Simulation summary

InNi9Sb2 [P-3m1]
functional: GGA-PBEsol
ΔHf: -0.17 eV/atom

CrMnS6Ta [Cm]
functional: r2SCAN-L
remark: doubtful: it includes the strain energy of another functional's geometry
ΔHf: -0.95 eV/atom

AlGa2La3Mg3Si3 [C2]
functional: r2SCAN meta-GGA
ΔHf: -0.45 eV/atom

Hg6SeSTe4 [C2]
functional: HSE06 hybrid DFT
ΔHf: -0.22 eV/atom

CdCs2I6Sn [Fm-3m]
functional: GGA-PBEsol
ΔHf: -1.14 eV/atom

CuGe2MnY [I-4m2]
functional: r2SCAN meta-GGA
ΔHf: -0.57 eV/atom

RuCo5 [Cmmm]
functional: GGA-PBEsol
ΔHf: 0.13 eV/atom

Au2CuSn [R3m]
functional: HSE06 hybrid DFT
ΔHf: -0.03 eV/atom

C2N2VZr3 [P-6m2]
functional: rev-vdW-DF2
ΔHf: -1.28 eV/atom

AgBr8CuGa2 [C2]
functional: HSE06 hybrid DFT
ΔHf: -0.90 eV/atom

LaTaNbPt2 [I-4m2]
functional: DFT-LDA
remark: doubtful: it includes the strain energy of another functional's geometry
ΔHf: -0.40 eV/atom

wolframite-type MgMoO4 [P2/c]
functional: SCAN+rVV10
ΔHf: -2.60 eV/atom
experiment: MgMoO4 (C2/m): formation enthalpy = -1400 kJ/mol (298 K, Kubaschewski's thermochemical tables)

GePb4Sn3 [Cmm2]
functional: DFT-LDA
ΔHf: 0.15 eV/atom

KSTeY [R3m]
functional: vdW-DF-cx
ΔHf: -1.71 eV/atom

Al3LaMg4 [P4/mmm]
functional: r2SCAN+SOC
ΔHf: -0.15 eV/atom

BKP2Rb2 [I4/mmm]
functional: r2SCAN meta-GGA
ΔHf: -0.38 eV/atom

BaO2 [Cmcm]
functional: RPA@r2SCAN
remark: doubtful: it includes the strain energy of another functional's geometry
ΔHf: -2.05 eV/atom
experiment: BaO2 (I4/mmm): formation enthalpy = -151.9 kcal/mol (single crystal, 298 K)

MgSTe4Zn4 [I-4]
functional: r2SCAN+D3(BJ)
ΔHf: -0.69 eV/atom

SSe3Ta4Ti4 [I4mm]
functional: r2SCAN+D3(BJ)
ΔHf: -0.92 eV/atom

Ag5Zn [P4/mmm]
functional: GGA-PBEsol
ΔHf: -0.02 eV/atom

Ge5P6Si [Cm]
functional: HSE06+D3(BJ)
ΔHf: -0.02 eV/atom

I2Li4O [I4/mmm]
functional: r2SCAN+D3(BJ)-ATM
ΔHf: -1.74 eV/atom

La2N [P4/mmm]
functional: TM
ΔHf: -0.91 eV/atom

Ir3Ti5 [P4/mmm]
functional: SCAN+rVV10
ΔHf: -0.91 eV/atom